Task: estimate the DFT (r2SCAN) result for rhombohedral Lu6O12Te in R-3.
Answer: atomic volume 13 A^3/atom

Task: estimate the DFT (r2SCAN) result for trigonal Ca2F6Fe in P-3m1.
Answer: atomic volume 12 A^3/atom

Task: estimate the DFT (r2SCAN) result for rhombohedral H4LiMg in R-3m.
Answer: atomic volume 8 A^3/atom

Q: What does DFT (r2SCAN) give for CaMn3Ru3P4 in P-6m2?
A: The atomic volume is 14 A^3/atom.

Task: estimate the DFT (r2SCAN) result for tetragonal InO6Sr2Tc in P4/m.
Answer: atomic volume 13 A^3/atom

Task: estimate the r2SCANh result for orthorhombic BaO6Pa2 in Pnma.
Answer: atomic volume 17 A^3/atom

Task: estimate the r2SCAN+rVV10 result for tetragonal Cl5Cs3Mn in I4/mcm.
Answer: atomic volume 34 A^3/atom

Task: estimate the r2SCANh result for Lu2Sn2O7 in Fd-3m.
Answer: atomic volume 12 A^3/atom

Task: estimate the r2SCAN+U result for K3CrO4 in C2.
Answer: atomic volume 19 A^3/atom

Task: estimate the hybrid DFT (HSE06) result for trigonal Cs2I6PbSn in P-3m1.
Answer: atomic volume 50 A^3/atom

Task: estimate the DFT (r2SCAN) result for ZrMn2Pt3Sb3 in Imm2.
Answer: atomic volume 21 A^3/atom

Task: estimate the DFT (r2SCAN) result for hexagonal In2Li3Rh in P-62m.
Answer: atomic volume 17 A^3/atom

Q: What does DFT (r2SCAN) give for tetragonal AlMgMn2Ni4 in P4/mmm?
A: The atomic volume is 12 A^3/atom.

Q: What does DFT (PBE) give for orthorhombic MgMoO6Te in P21212?
A: The atomic volume is 14 A^3/atom.
As measured, MgMoO6Te (P21212) has a volume of 13.12 Å³/atom (296 K, diffraction).

Task: estimate the DFT (r2SCAN) result for Ho3Mg3RhAu2 in P-62m.
Answer: atomic volume 22 A^3/atom

Q: What does DFT (r2SCAN) give for CeFeSi-type GdGeTi?
A: The atomic volume is 21 A^3/atom.
Experimentally, GdGeTi (P4/nmm) has a volume of 21.32 Å³/atom (diffraction).